Calculated properties

RPBE predicts that a (10-10)-cut slab of Nb2C (thickness of about 8 Å, with substitution of the outermost Nb by Ta) has a vacuum work function of 3.54 eV.
GGA-PBEsol gives a (001) slab of orthorhombic ThGe2 in Cmcm, No. 63 (film 7.9 angstroms in thickness) a vacuum work function of 3.70 eV.
DFT-LDA predicts that a (11-20) slab of CuPt-ordered GaInSb2 (film 6.6 angstroms in thickness) has a vacuum work function of 4.83 eV.
GGA-PBEsol predicts that a two-dimensional (2D) nanosheet of monoclinic TiHfS2Se2 in P2/m, No. 10 (1L) has a vacuum work function of 5.50 eV.
DFT-LDA predicts that a (100) slab of orthorhombic NbTaAsP in Imm2, No. 44 (film 6.7 angstroms in thickness) has a vacuum work function of 4.88 eV.
RPBE predicts that a two-dimensional (2D) nanosheet of Fe2CrInO4Cl4 (remark: not the ground state; doubtful) has a vacuum work function of 5.88 eV.
r2SCAN+rVV10 gives the (100) surface of TiNiSi2 in Pmn21 (3.8 Å film) a vacuum work function of 4.60 eV.
GGA-PBE predicts that a (110) slab of tetragonal PdCo2Mn in P4mm, No. 99 (film 7.8 angstroms in thickness) has a vacuum work function of 4.47 eV.
PBE+D3 predicts that a (110) slab of rock-salt InN in Fm-3m, No. 225 (film 11.5 angstroms in thickness) has a vacuum work function of 4.26 eV.
DFT-LDA gives a (001)-cut slab of Al2Ti (with a thickness of about 12 Å) a vacuum work function of 4.48 eV.
GGA-PBEsol predicts that a (001) slab of orthorhombic V3Si4As2 in C222, No. 21 (film 6.4 angstroms in thickness) has a vacuum work function of 4.35 eV.
r2SCAN meta-GGA gives a (100) slab of monoclinic VTi5N6 in C2/m, No. 12 (film 18.8 angstroms in thickness) a vacuum work function of 2.86 eV.
r2SCAN meta-GGA gives Sn_{Mg}× in a sheet of TiMgSnTe4 (28-atom host supercell) (remark: doubtful) a vacuum work function of 5.07 eV.
GGA-PBE predicts that a (111) slab of Pd (film 11.4 angstroms in thickness) has a vacuum work function of 5.24 eV. Measurements on it find a work function of 5.55 eV ((111) face).
GGA-PBEsol gives a (010) slab of orthorhombic Th2SiGe in Pmc2_1, No. 26 (film 11.7 angstroms in thickness) a vacuum work function of 3.45 eV.
rev-vdW-DF2 gives a (010) slab of orthorhombic TiHfN2 in Pmmn, No. 59 (film 8.8 angstroms in thickness) a vacuum work function of 2.72 eV.
PW91 predicts that a (10-10) slab of NiAs-type NiBi in P6_3/mmc, No. 194 (film 14.2 angstroms in thickness) has a vacuum work function of 4.17 eV.
DFT-LDA gives the (100) surface of Ti3CN2 in C2/m (13.5 Å film) a vacuum work function of 3.86 eV.
GGA-PBEsol gives a (110)-cut slab of InSb (thickness of about 12 Å, with substitution of the outermost Sb by N) a vacuum work function of 3.97 eV.
optB86b-vdW predicts that a (010) slab of orthorhombic PtTiSi2 in Pmc2_1, No. 26 (film 6.6 angstroms in thickness) has a vacuum work function of 5.02 eV.
r2SCAN meta-GGA gives a (010) slab of orthorhombic PtGe2 in Pnnm, No. 58 (film 15.5 angstroms in thickness) a vacuum work function of 4.65 eV.
GGA-PBEsol gives a (11-20) slab of hexagonal SiC in P6_3/mmc, No. 194 (film 7.1 angstroms in thickness) a vacuum work function of 5.38 eV. In the lab, SiC (phase not stated) shows a work function of 3.5 eV (effective Richardson value, thermionic emission).
GGA-PBEsol predicts that a (0001) slab of rhombohedral Co9MoTa2 in R-3m, No. 166 (film 18.4 angstroms in thickness) has a vacuum work function of 5.00 eV.
DFT-LDA predicts that the (001) surface of rock-salt ZrC in Fm-3m (14.0 Å film) has a vacuum work function of 4.48 eV. In experiments on ZrC (Fm-3m), the work function is 3.8 eV.
r2SCAN meta-GGA gives a (110) slab of cubic Al2CoIr in Fm-3m, No. 225 (film 12.4 angstroms in thickness) a vacuum work function of 5.00 eV.
PBE+D3(BJ) predicts that the (11-20) surface of MgBi in P-6m2 (9.1 Å film) has a vacuum work function of 3.65 eV.
GGA-PBEsol predicts that the (11-20) surface of ThCd2 in P6/mmm (10.0 Å film) has a vacuum work function of 3.99 eV.
GGA-PBE gives a (001) slab of rock-salt LuN (film 7.0 angstroms in thickness) a vacuum work function of 2.77 eV.
GGA-PBEsol gives a (110) slab of orthorhombic TiHfGe2Si2 in F222, No. 22 (film 4.3 angstroms in thickness) a vacuum work function of 3.70 eV.
GGA-PBEsol gives a (010) slab of orthorhombic VTiO4 in Cmmm, No. 65 (film 6.5 angstroms in thickness) a vacuum work function of 5.17 eV.
GGA-PBE predicts that the (010) surface of SrGa2In2 in Imm2 (9.8 Å film) has a vacuum work function of 3.75 eV.
r2SCAN meta-GGA predicts that a (111) slab of fluorite-type NiSi2 (film 15.7 angstroms in thickness) has a vacuum work function of 4.72 eV. In experiments on NiSi2 (Fm-3m), the work function is 5.03 eV.